DFT results

antifluorite dipotassium hexabromoplatinate, +1.5% isotropic strain within the (001) plane
functional: DFT (LDA)
remark: without LO-TO splitting
top zone-centre optical mode: 248 1/cm
measured: unstrained K2PtBr6 (cubic, Fm-3m): highest zone-centre phonon 251 cm⁻¹ (powder, infrared and INS)

InB2N3 (P-6m2)
functional: PBEsol+D3
computed band-gap energy: 0.00 eV

Ga3P2N (Cmc21), under uniaxial strain of +0.8% in the [001] direction
functional: HSE06@PBE
computed band-gap energy: 2.38 eV

elemental selenium (P3121), under uniaxial strain of +1% in the [0001] direction
functional: r2SCAN+D3(BJ)
remark: doubtful: it relaxed to a cell whose proportions differ from the given one's by over 8%
average volume per atom: 27.0 Å³ per atom
measured: unstrained Se (P3221): volume 27.10 Å³/atom (diffraction)

CoCu3 (R-3m)
functional: EAM (force field)
C44: 44.61 GPa
polycrystalline Poisson's ratio ν (Hill average): 0.324
polycrystalline longitudinal sound velocity: 4.812 km/s
aggregate shear-wave velocity VS: 2.457 km/s
θD from the mean sound velocity: 361.5 K

hcp elemental cadmium, pressurized to 2 GPa
functional: DFT-PBEsol
minimum optical phonon frequency ω_min at the Γ point (imaginary modes negative): 43.07 1/cm

In3PAs2 (P3m1), +3% (0001) biaxial strain, out-of-plane dimension fixed
functional: DFT-PBE
E_strained − E_unstrained: 17.56 meV/atom
average of the two in-plane principal stresses (tension taken as positive): 3.321 GPa

indium gallium zinc oxide (R3m), under uniaxial strain of -3% in the [0001] direction
functional: PET-OMAD-S (machine-learned potential)
average volume per atom: 11.6 Å³ per atom

chromium ditelluride, two-dimensional crystal, +1.6% uniaxial strain along the shortest lattice vector
functional: DFT (LDA)
net magnetization: 0.79 μ_B/atom

Rb2Sn2O3 (R-3m), using the K2Sn2O3 cell parameters
functional: DFT-PBE
minimum optical phonon frequency ω_min at the Γ point (imaginary modes negative): 54.79 1/cm

HfMoCN (P3m1), -3% biaxial strain in the (0001) plane
functional: DFT-PBEsol
DOS within ~0.2 eV of EF: 0.347 states/eV per atom
average electron speed at the Fermi level: 3.703 10⁵ m/s
E_strained − E_unstrained: 45.99 meV/atom
average of the two in-plane principal stresses (tension taken as positive): -23.04 GPa

ordered MoS1.5Se0.5, two-dimensional crystal, -0.75% uniaxial strain along the shortest lattice vector
functional: HSE06@PBE
remark: doubtful
IP: 5.70 eV

delafossite-type copper tantalum nitride, -1.2% isotropic strain within the (0001) plane
functional: DFT-r2SCAN
unit cell dimension a: 3.105 Å
unit-cell edge length c: 17.54 Å
volumetric mass density: 9.271 g cm⁻³
average nearest-neighbor distance ⟨dNN⟩: 1.911 Å
shortest center-to-vertex distance in the N coordination polyhedron: 1.851 Å
largest N–ligand distance in the first coordination shell: 1.851 Å
measured: unstrained CuTaN2 (R-3m): a = 3.136, c = 17.438 Å (293 K, diffraction)

layered perovskite dipotassium nickel tetrafluoride, +2.4% isotropic strain within the (001) plane
functional: DFT-PBEsol
largest local magnetic moment (spin contribution): 1.710 μ_B
E_strained − E_unstrained: 5.123 meV/atom
average of the two in-plane principal stresses (tension taken as positive): 2.424 GPa
measured: unstrained K2NiF4 (K2NiF4 type, I4/mmm): ordered moment 2 μB (for Ni)

PdNi9Al2 (P4/mmm), -3% (001) biaxial strain, out-of-plane dimension fixed
functional: DFT-PBE
average nearest-neighbor distance ⟨dNN⟩: 2.469 Å
shortest center-to-vertex distance in the Al coordination polyhedron: 2.469 Å
largest Al–ligand distance in the first coordination shell: 2.477 Å

W6Ag (Fmmm), -1.6% isotropic strain within the (100) plane
functional: GFN1-xTB (tight binding)
average volume per atom: 17.2 Å³ per atom

ordered Si0.5Ge0.5 (R-3m)
functional: DFT-PBEsol
unit cell dimension a: 3.929 Å
unit-cell edge length c: 19.26 Å
volumetric mass density: 3.898 g cm⁻³
average nearest-neighbor distance ⟨dNN⟩: 2.397 Å
minimum distance from Si to any other atom: 2.387 Å

β-gallium monosulfide, under uniaxial strain of -1.5% in the [1-100] direction
functional: PBE+D3(BJ)
mean transverse strain ε_trans: 0.359 %

anatase titanium(IV) oxide (I41/amd), -3% isotropic strain within the (100) plane
functional: Buckingham (force field)
average volume per atom: 10.8 Å³ per atom
measured: unstrained TiO2 (I41/amd): volume 11.37 Å³/atom (298 K, diffraction)

NbTaMo2 (P4/mmm)
functional: DFT-PBEsol
average volume per atom: 16.3 Å³ per atom

MgCdZn4O6 (P3m1)
functional: DFT-PBEsol
average volume per atom: 12.5 Å³ per atom

ordered Sn0.25Ge0.75 (P63mc), under uniaxial strain of -1.5% in the [0001] direction
functional: DFT-r2SCAN
average volume per atom: 25.5 Å³ per atom

stannous sulfide (Pnma), under uniaxial strain of +1% in the [001] direction
functional: GW (G0W0@PBE)
computed minimum direct energy gap: 1.105 eV
measured: unstrained SnS (alpha-SnS, orthorhombic Pnma): smallest direct gap 1.3 eV (single crystal, 300 K, spectroscopic ellipsometry)

GST-124, two-dimensional crystal
functional: HSE06@PBE
remark: doubtful
IP: 5.40 eV